{"compound": "ScTaO4", "space_group": "Cmmm", "method": "PBEsol", "calculated energy band gap [eV]": 2.5}
{"compound": "Ba2SnTiO6", "space_group": "P4/mmm", "system": "input space group Pmmm, No. 47", "method": "HSE06", "calculated energy band gap [eV]": 3.2}
{"compound": "Hf2ZrTiS8", "space_group": "P-42m", "system": "5 GPa", "method": "mBJ", "calculated energy band gap [eV]": 1.2}
{"compound": "GeSc2SeTe3", "space_group": "Imm2", "method": "AM05", "calculated energy band gap [eV]": 0.2}
{"compound": "Co8Ge5Si3", "space_group": "R3", "method": "SCAN", "calculated energy band gap [eV]": 0.0}
{"compound": "SrCu2Sb2", "space_group": "P-3m1", "measured": "SrCu2Sb2 (P4/nmm): band gap = 0 eV (a metal, no gap)", "method": "LDA", "calculated energy band gap [eV]": 0.0}
{"compound": "Y2NF2Br", "space_group": "P-6m2", "system": "1.5 GPa", "method": "HSE06@PBE", "calculated energy band gap [eV]": 4.1}
{"compound": "Mo6CaS8", "space_group": "R-3", "system": "-1.6% uniaxial strain along [0001]", "measured": "unstrained Mo6CaS8 (Chevrel phase, R-3): band gap = 0 eV (a metal, no gap)", "method": "GFN1-xTB (tight binding)", "calculated energy band gap [eV]": 0.0}
{"compound": "HfZrO4", "space_group": "P-4m2", "system": "-2% uniaxial strain along [001]", "method": "GW (G0W0@LDA)", "calculated energy band gap [eV]": 5.9}
{"compound": "InAl2GaSe6", "space_group": "R3", "method": "HSE06@PBE", "calculated energy band gap [eV]": 1.1}
{"compound": "Cu2GaAlO4", "space_group": "P-3m1", "measured": "CuAl0.5Ga0.5O2 (alloy, R-3m): band gap = 2.84 eV (optical absorption)", "method": "HSE06+D3(BJ)", "calculated energy band gap [eV]": 2.9}
{"compound": "HfNbTi2Si4", "space_group": "Pmmm", "system": "(001) in-plane biaxial strain of +2%", "method": "PBEsol", "calculated energy band gap [eV]": 0.0}
{"compound": "BiTe", "space_group": "R-3m", "method": "r2SCAN+D4", "calculated energy band gap [eV]": 0.0}
{"compound": "normal spinel MgAl2O4", "method": "PBEsol", "calculated energy band gap [eV]": 5.2}
{"compound": "Li2TaNbS6", "space_group": "R3", "method": "HSE06@PBE", "calculated energy band gap [eV]": 1.8}
{"compound": "Sc3Ga2AlN6", "space_group": "Cm", "method": "LAK", "calculated energy band gap [eV]": 3.5}